Task: estimate the r²SCAN+U result for Fe2Mn3O2F8 (No. 113).
Answer: cell volume per atom 12 Å³ per atom

Q: What does HSE06 give for TlTaS3 (Pnma)?
A: The computed energy gap is 1.5 eV.
Measurements on it find an optical gap of 0.78 eV (at an unstated temperature).

Q: What does HSE06 give for PtAg2Br4 (No. 64)?
A: The computed energy gap is 2.5 eV.

Task: estimate the r²SCAN+rVV10 result for HfCu2Tl2Te4 (No. 72).
Answer: density 7.72 g/cm^3 and cohesive energy 3.70 eV/atom

Q: What does r²SCAN+rVV10 give for TmTl3Te6 (No. 12)?
A: The modulus of rigidity (G) is 18 GPa and the modulus of elasticity in tension is 45 GPa.

Task: estimate the PBEsol+U+V result for rutile FeF2.
Answer: d-state share of the valence band edge calculated with PBEsol+U+V 89 %, average U value from linear response theory 6.66 eV and metal–ligand Hubbard ⟨V⟩ (LR) 1.05 eV

Q: What does PBEsol+DMFT at 600 K, paramagnetic give for Cr2SeCl8 (No. 12) (double counting: following, kelvin: 600)?
A: The DMFT band gap in the paramagnetic phase is 1.6 eV, the DMFT long-time local moment along one axis in the paramagnetic state, maximum over sites is 3.0 μ_B and the largest equal-time local moment ⟨m_z²⟩^(1/2) from dynamical mean-field theory (DMFT) is 3.22 μ_B.

Q: What does r²SCAN+rVV10 give for RhTeBr (No. 12)?
A: The ΔEf is -0.5 eV/atom.

Task: estimate the PBE against the same mixture result for La2CBr2 (No. 164) (compare: mixture).
Answer: formation energy from competing phases (GGA-PBE) 143 meV/atom

Task: estimate the r2SCAN result for Sn2NbLa3Sb3 (No. 193).
Answer: cell volume per atom 28 Å³ per atom

Task: estimate the PBE result for Ca4LiB3N6 (No. 229).
Answer: cell volume per atom 13 Å³ per atom
When it is measured, the volume is 12.86 Å³/atom (diffraction).

Task: estimate the r²SCAN+U result for 1:2 ordered perovskite Ta2CoBa3O9 (remark: the magnetic order is undecided).
Answer: maximum local magnetic moment 2.65 μ_B, spontaneous magnetization 0.00 T and magnetic energy difference ΔE = E_other − EFM (lowest-energy other order) 0.0 meV per magnetic atom
In experiments on it, the saturation moment per atom is 0.1033 μB (hexagonal (trigonal) triple perovskite, powder, 2.1 K, magnetisation isotherm).

Q: What does r²SCAN+rVV10 give for Bi4Se3S3 (P21/m)?
A: The density is 7.30 g/cm^3, the energy relative to competing phases is 11 meV/atom and the cohesive energy is 3.19 eV/atom.

Task: estimate the r2SCAN result for WTaAgO6 (No. 146).
Answer: density 8.14 g/cm^3, energy relative to competing phases 26 meV/atom and cohesive energy 6.23 eV/atom

Q: What does DD-r²SCANH with spin-orbit coupling give for ZrS3 (No. 11)?
A: The DD-r²SCANH direct–fundamental gap difference Eg,dir − Eg is 0.03 eV.

Task: estimate the r²SCAN+rVV10 result for Pb3(CO3)2F2 (C2).
Answer: total (electronic + ionic) dielectric constant 24

Task: estimate the r²SCAN+rVV10 result for Mn9Se8Br2 (No. 3).
Answer: density 4.43 g/cm^3, energy relative to competing phases 75 meV/atom and cohesive energy 3.83 eV/atom

Task: estimate the r²SCAN+U result for VTiO4 (No. 8).
Answer: ΔEf -2.9 eV/atom

Task: estimate the r2SCAN result for Ce6YTh (I4mm) (no spin).
Answer: density 8.63 g/cm^3, cohesive energy 4.15 eV/atom and electronic DOS g(EF) 2.128 per eV per atom

Task: estimate the r²SCAN+rVV10 result for BaCsSb (No. 216).
Answer: density 4.21 g/cm^3 and cohesive energy 2.79 eV/atom

Q: What does HSE06 give for NiAgF3 (No. 148)?
A: The computed energy gap is 3.6 eV.

Task: estimate the r²SCAN+rVV10 result for TaRhSn (F-43m).
Answer: cell volume per atom 19 Å³ per atom

Q: What does r2SCAN give for TiLiO2 (No. 227)?
A: The density is 4.00 g/cm^3, the energy relative to competing phases is 38 meV/atom, the cohesive energy is 5.82 eV/atom and the electronic DOS g(EF) is 0.34 per eV per atom.
In experiments on TiLiO2 (Fm-3m), the density is 3.8 g/cm³ (powder, cubic, disordered Li and Ti).

Task: estimate the r2SCAN result for In3Rh4Dy (No. 123) (remark: 4f moments left out).
Answer: net spin moment 0.0 μB/atom